First-principles data

With HISS, we obtain for Cu3AsS4 in P-43m, no. 215 (ε = +2% along [110], all other strain components zero) a total energy per atom referenced to zero strain of 2.882 meV/atom and a uniaxial stress (tension positive) of 2.486 GPa.
With MACE-MPA-0+D3(BJ) (machine-learned potential), we obtain for Hf3Te2SH3Br3 in Cm an atomic volume of 20 Å³/atom.
With PET-OMAD-S (machine-learned potential), we obtain for ordered Na0.5Rb0.5Te0.5Se0.5 in P3m1, no. 156 an atomic volume of 36 Å³/atom.
Calculations on Zn2MgSrGe2 in C2/m, no. 12 with BEEF-vdW yield a calculated energy band gap of 0.0 eV.
With PET-OMat-S (machine-learned potential), we obtain for Al5P2As2Bi in R3m a G_H of 34.28 GPa, a polycrystalline Young's modulus (Hill) of 87.10 GPa, a C11 of 109.4 GPa, a C12 of 40.02 GPa, a C13 of 35.62 GPa and a C33 of 128.2 GPa.
Calculations on Hf2ZrVN4 in P-6m2 with HSE06 yield an atomic volume of 11 Å³/atom.
With rMS-RPBEl, we obtain for La2PtCuP2 in P-6m2 a density of states within about 0.2 eV of the Fermi energy of 0.715 states/eV per atom.
Calculations on high-temperature Ru2Ge3 with r²SCAN yield an atomic volume of 15 Å³/atom. Experimentally, it has a volume of 14.76 Å³/atom (diffraction).
With PBEsol+DMFT, we obtain for CrAl2N3 in C2/m, no. 12 a largest paramagnetic-state d-shell local moment at long times of 2.812 μB and a largest instantaneous d-shell moment m_inst of 3.023 μB.
With LDA, we obtain for Sn4Si3C in P3m1, no. 156 a lowest zone-centre optic mode frequency (negative when imaginary) of 46.07 1/cm.
With LDA+SOC, we obtain for Ru2LaSiAs in I4mm, no. 107 ((001) biaxial strain, ε = -0.5%) a density of states within about 0.2 eV of the Fermi energy of 0.471 states/eV per atom.
Calculations on MoAuLiSe4 in I-4, no. 82 with PBEsol yield a ΔH_f of -0.3 eV per atom.
Calculations on SiGe4C in P3m1, no. 156 (+1.5% strain applied along the [1-100] axis) with GFN1-xTB (tight binding) yield a lowest zone-centre optic mode frequency (negative when imaginary) of 47.78 1/cm.
With PBEsol, we obtain for InWTi2 in P4/mmm, no. 123 a Θ_D (elastic) of 350.3 K.
Calculations on Al4Ni2IrCu in Pmm2, no. 25 with MS2 yield a ΔH_f of -0.6 eV per atom.
Calculations on AlNi2La2Si in P4mm, no. 99 with AM05 yield a density of states within about 0.2 eV of the Fermi energy of 0.638 states/eV per atom.